First-principles data

formula & symmetry & case & method & remark & result & experiment \\
\hline
In$_2$Cs$_2$As$_2$O(110) slab & C2/m & 12.1 Å slab & DFT-r2SCAN & - & calculated smallest direct gap 1.238 eV & - \\
Y$_2$MgBaO$_5$(100) slab & Immm & 5.6 Å slab & vdW-DF-cx & - & calculated smallest direct gap 2.232 eV & - \\
CsIF$_6$ (cesium hexafluoroiodate(V)) & R$\bar{3}$ & (11$\bar{2}$0) facet, 12.2 Å slab & DFT-HSE06 & - & calculated smallest direct gap 5.451 eV & - \\
Ba2MgF6 & I4/mmm & - & DFT-PBEsol & - & calculated smallest direct gap 7.001 eV & - \\
AcHO$_2$(100) slab & P2$_1$/m & 17.3 Å slab & TASK & doubtful: the result may have an error that comes from the set-up or the analysis & calculated smallest direct gap 4.505 eV & - \\
In$_2$Hf$_6$S & Fm$\bar{3}$m & - & HISS & - & calculated smallest direct gap 0.245 eV & - \\
IrCuS$_2$(110) slab & P2$_1$/m & 12.2 Å slab & DFT-PBEsol & - & calculated smallest direct gap 0.753 eV & - \\
Hg$_2$CdTe$_3$(010) slab & Cc & 6.9 Å slab & DFT-HSE06 & - & calculated smallest direct gap 1.618 eV & - \\
Hg$_2$CdSeO$_6$ & P$\bar{1}$ & - & DFT-HSE06 & - & calculated smallest direct gap 2.846 eV & - \\
ScOBr (scandium oxybromide) & Pmmn & 2D sheet, 3-layer slab & HSEsol & - & calculated smallest direct gap 4.846 eV; hole mass (harmonic mean over directions) 1.034 m_e & - \\
SnCaTeO$_6$(11$\bar{2}$0) slab & P312 & 7.9 Å slab & DFT-PBEsol & - & calculated smallest direct gap 1.365 eV & - \\
TiHfS$_2$Se$_2$ & Pm & 2D sheet, 3-layer slab & r²SCAN+D3(BJ) & - & calculated smallest direct gap 0.228 eV & - \\
PbHgO$_3$(11$\bar{2}$0) slab & R$\bar{3}$ & 5.8 Å slab & DFT-HSE06 & - & calculated smallest direct gap 1.986 eV & - \\
BiAsS3 & Pnma & - & HISS & - & calculated smallest direct gap 1.902 eV & - \\
ScB4 & P4/mbm & (100) surface, 3.5 Å film & DFT-HSE06 & doubtful & calculated smallest direct gap 0.469 eV & - \\
KCs$_2$I$_3$(11$\bar{2}$0) slab & P$\bar{3}$m1 & 10.5 Å slab & DFT-HSE06 & - & calculated smallest direct gap 4.421 eV & - \\
AuCuCs$_2$Br$_6$(100) slab & I4/mmm & 3.8 Å slab & DFT-HSE06 & - & calculated smallest direct gap 1.479 eV & - \\
wolframite-type magnesium molybdate(110) slab & - & 7.2 Å slab & TASK & - & calculated smallest direct gap 3.820 eV & bulk MgMoO4 (C2/m): band gap 4.97 eV (single crystal, optical absorption edge) \\
Cs$_5$HF$_4$(110) slab & I4/m & 6.7 Å slab & DFT-HSE06 & - & calculated smallest direct gap 3.824 eV & - \\
ilmenite-type ZnSnO3 & R-3 & (10-11) surface, 4.4 Å film & r²SCAN+D3(BJ)-ATM & - & calculated smallest direct gap 2.075 eV & bulk ZnSnO3 (R-3): optical gap 3.7 eV (at an unstated temperature, by optical absorption) \\
ordered GaP$_{0.5}$As$_{0.5}$ & Pca2$_1$ & - & TASK & - & calculated smallest direct gap 0.586 eV & GaP0.5As0.5 (alloy, F-43m): smallest direct gap 2.04 eV (polycrystal, 1e+17 carriers per cm³, 300 K, electroreflectance) \\
MoCa$_2$N$_3$ & P$\bar{1}$ & - & DFT-r2SCAN & - & calculated smallest direct gap 1.269 eV & - \\
Fr2PtH2 & I4/mmm & - & DFT-HSE06 & - & calculated smallest direct gap 2.036 eV; hole mass (harmonic mean over directions) 1.067 m_e & - \\
SnSi2Ge3 & C2/m & (110) surface, 7.9 Å film, hydrogen-capped & HSEsol & - & calculated smallest direct gap 1.756 eV & - \\
Cs$_2$SiH$_6$(11$\bar{2}$0) slab & P$\bar{3}$m1 & 8.6 Å slab & DFT-HSE06 & - & calculated smallest direct gap 2.626 eV & - \\
InScSe$_2$(11$\bar{2}$0) slab & R3m & 9.6 Å slab & HISS+SOC & - & calculated smallest direct gap 1.514 eV & - \\
Y$_2$GeCl$_2$ & R$\bar{3}$m & 2D sheet, 1 layer thick & HSE12s & - & calculated smallest direct gap 1.014 eV & - \\
Sr$_4$O$_3$F$_2$ & C2/m & - & DFT-r2SCAN & - & calculated smallest direct gap 3.802 eV & - \\
Bi$_4$In$_2$Ba$_3$ & - & film, in (010) orientation,, ca. 7 Å thick, in the ordered crystal's own setting & rMS-RPBEl & - & calculated smallest direct gap 0.346 eV & - \\
K3F2Br & Immm & (100) surface, 6.4 Å film & DFT-HSE06 & - & calculated smallest direct gap 4.196 eV & - \\
CdPb$_2$S$_3$(001) slab & Cmcm & 8.7 Å slab & DFT-r2SCAN & - & calculated smallest direct gap 1.534 eV & - \\
AcNaTe$_2$ & - & film, in (11$\bar{2}$0) orientation,, approx. thickness: 9 Å, orientation: {110} (parent cubic basis), substitution: Bi for outermost Ac & DFT-HSE06 & - & calculated smallest direct gap 1.864 eV & - \\